Simulation summary

PBE+D3(BJ) run on beta-GaSe, freestanding sheet, 3 layers finished: harmonic average of the effective mass of holes over crystal directions = 1.791 m0
DFT-PBEsol run on MoRh (R-3m), Ni substituting for Rh, under -1% of biaxial strain in the (0001) plane ({111} on the underlying cubic axes), 1 in 16 finished: substitutional energy = 0.43 eV
PET-OMat-S (machine-learned potential) run on Co2PBr (P-6m2) finished: bulk modulus K = 107 GPa
revPBE run on LiO (P-62m), neutral Li vacancy (site 1 of 2), 36-atom cell, Li-rich finished: formation energy E_f = 3.04 eV
DFT (LDA) run on MoTiS3Te (P3m1) finished: highest spin magnetic moment among all atomic sites = 0.000 μ_B
DFT-PBEsol run on ScInO3 (R3c), (11-20)-oriented surface, 5.4 Å film finished: valence band maximum below the vacuum level = 6.56 eV
EAM (force field) run on Ta (Pm-3n) finished: V/N = 18.3 A^3/atom; vs experimental value: Ta (P-421m): volume 18.44 Å³/atom (295 K, diffraction)
DFT-PBEsol run on Li2AgIn (F-43m) finished: formation enthalpy = -0.32 eV/atom
RPBE run on SnSi5Ge6 (Pmm2), neutral Si interstitial, 24-atom cell finished: calculated E_LUMO − E_HOMO = 0.000 eV
PET-OMAD-S (machine-learned potential) run on Pb3S2Se (Imm2), (100)-oriented surface, 8.6 Å film (remark: doubtful) finished: surface energy = 0.33 J m⁻²
DFT-PBEsol run on LaMn2Si2 (I4/mmm) finished: cell parameter a = 3.964 angstrom, c = 10.50 angstrom, mass density = 6.138 g/cm3, mean NN distance = 2.507 angstrom, minimum distance between any two atoms = 2.355 angstrom; vs experimental value: a = 4.116, c = 10.615 Å (295 K, powder X-ray diffraction)
PBE+D3 run on CaHBr (P4/nmm), sheet, 1 layer finished: valence band maximum below the vacuum level = 6.86 eV